PBEsol run on monoclinic Al2InGaP4 [Pm, no. 6] finished: K0 = 80 GPa
PBE run on hexagonal Ag3Cd [P6_3/mmc, no. 194] (remark: doubtful: it includes the strain energy of another functional's geometry) finished: E_f = -0.02 eV atom⁻¹
PBE run on CSi3 [R3m], P substituting for Si (next to 1 C), 1 in 21 finished: density of electronic states g(E) within roughly 0.4 eV on either side of the Fermi level = 0.199 states/eV per atom
PBEsol run on Li6Sb2Se3S3 [P1] finished: V/N = 20.8 A^3/atom
PW91 run on cubic Ag2O [Pn-3m], F substituting for O, 1 in 8 (remark: doubtful: it includes the strain energy of another functional's geometry) finished: substitution energy E_sub = -0.41 eV
SCAN run on TiSiC2 [P3m1], N substituting for C (site 3 of 6), 16.7% N (remark: doubtful) finished: total magnetic moment per cell = 0.202 Bohr magnetons, highest spin moment of any atom = 0.126 Bohr magnetons
LDA run on orthorhombic MoReS4 [Pmmn, no. 59] finished: density of electronic states g(E) within roughly 0.4 eV on either side of the Fermi level = 0.409 states/eV per atom
PBEsol run on rock-salt CdS [Fm-3m], Cu substituting for Cd, 1 in 16 (remark: doubtful: the moment doesn't fit the electron count, so bands are partly filled on this k-mesh) finished: total magnetic moment per cell = 0.852 Bohr magnetons, highest spin moment of any atom = 0.277 Bohr magnetons
r2SCAN run on cubic Sr6N2BiSb [Fm-3m, no. 225] finished: V/N = 28.3 A^3/atom
PBE run on orthorhombic YScAl3N5 [Imm2, no. 44] finished: electron effective mass = 0.39 mₑ
r²SCAN+SOC run on rhombohedral SnCdSeTe [R3m, no. 160], neutral point defect Sn(Se), 28-atom simulation cell, with respect to the elemental phases (remark: doubtful: it includes the strain energy of another functional's geometry) finished: formation energy = 1.51 eV
B3LYP run on rhombohedral WSeTe [R3m, no. 160], 2D sheet, 2L (remark: doubtful) finished: valence band maximum below the vacuum level = 4.39 eV
HSE06@PBE run on rhombohedral GaAlO3 [R32, no. 155], neutral point defect V(O) (site 1 of 2), supercell of 40 atoms finished: calculated largest eigenvalue gap in the neighborhood of the Fermi level = 4.429 eV, calculated occupied-unoccupied gap = 4.429 eV [observed: GaAlO3 (alloy, R-3c): band gap 6.45 eV (film, XPS energy-loss onset)]
HSE06 run on In2PSb, thin film exposing the (11-20) face, thickness ≈ 9 Å, indexed as {110} in the underlying cubic cell, As substituted for the outermost Sb finished: CBM depth below vacuum = 3.94 eV
PBE run on rutile iridium oxide(001) slab, film 4.7 angstroms in thickness finished: density of electronic states g(E) within roughly 0.2 eV on either side of the Fermi level = 1.047 states/eV per atom
PBEsol run on 4H-silicon carbide, neutral point defect C(i), supercell of 72 atoms finished: total magnetic moment per cell = 1.919 Bohr magnetons, highest spin moment of any atom = 0.475 Bohr magnetons
r2SCAN run on rhombohedral CdZn4Se5(11-20) slab [R3m, no. 160], film 4.1 angstroms in thickness (remark: doubtful: it includes the strain energy of another functional's geometry) finished: surface energy γ = 0.31 J m-2
PBE run on Ir2AlGa [P4/mmm] (remark: doubtful: it includes the strain energy of another functional's geometry) finished: ΔH_mix relative to IrGa (Pm-3m) and IrAl (Pm-3m) = 12.16 meV atom⁻¹
PBEsol run on orthorhombic Nb3Al5 [Pmmm, no. 47], neutral point defect V(Al) (site 1 of 4), supercell size: 32 atoms, chemical potential limit: Nb-rich finished: formation energy = 2.02 eV
PET-OMat-S (machine-learned potential) run on tetragonal LaNiBN [P4/nmm, no. 129] finished: V/N = 13.1 A^3/atom [observed: volume 13.29 Å³/atom (diffraction)]
PBE run on tetragonal MnFeAl2Sn2(001) slab [P-4m2, no. 115], film 12.0 angstroms in thickness (remark: doubtful: it includes the strain energy of another functional's geometry) finished: surface energy γ = 0.86 J m-2
PBE run on monoclinic Na2CO3 (sodium carbonate) [C2/m, no. 12], point defect B(C), 25% B-doped finished: total magnetic moment per cell = 0.974 Bohr magnetons, highest spin moment of any atom = 0.272 Bohr magnetons
PET-OMat-S (machine-learned potential) run on trigonal Cr4MoW3N8 [P-3m1, no. 164] finished: C44 = 253.3 GPa, highest phonon frequency at q = 0 for the cell used in the calculation = 627.2 1/cm, Hill-averaged Poisson ratio = 0.221, polycrystalline longitudinal sound velocity = 7.057 km s⁻¹, transverse acoustic velocity vT in polycrystalline form = 4.222 km s⁻¹, θD^el = 660.8 K
RPBE run on orthorhombic Sr3ZrHf2O9 [Cmmm, no. 65] finished: electron effective mass = 0.52 mₑ
PET-OMat-S (machine-learned potential) run on hexagonal TiMoTe4 [P-6m2, no. 187], point defect Sc(Mo), sublattice concentration 1/4 (remark: doubtful: it includes the strain energy of another functional's geometry) finished: substitution energy E_sub = -0.90 eV
r2SCAN run on rock-salt ZrC [Fm-3m], neutral Zr interstitial, 54-atom cell finished: maximum host-atom displacement Δr_max = 0.407 Å
PBEsol run on V3B4 [Immm], (100) surface, 7.4 Å film finished: avg. NN distance rNN = 1.929 Å, extent of the slab's atomic coordinates along the surface normal = 5.931 Å, smallest interatomic separation = 1.709 Å
PBE+D3(BJ) run on monoclinic Sn3S4Se2 [Cm, no. 8] finished: harmonic mean of the directional hole effective masses = 1.111 mₑ
PBEsol run on tetragonal HfZrGeTiO8 [I-4, no. 82] finished: C33 = 328.2 GPa, C44 = 38.07 GPa, highest phonon frequency at q = 0 for the cell used in the calculation = 768.1 1/cm
PBE run on trigonal BaSrMnSnO6 [P3m1, no. 156] finished: total magnetic moment per atom = 0.30 μ_B/atom
LDA run on cubic lanthanum oxyfluoride(110) slab [F-43m, no. 216], film 6.1 angstroms in thickness finished: valence band maximum below the vacuum level = 4.73 eV
HSE06@PBE run on cubic CsCl (cesium chloride) [Pm-3m, no. 221] finished: calculated bandgap energy = 6.53 eV [observed: band gap 8.3 eV (CsCl type, mostly low-temperature values)]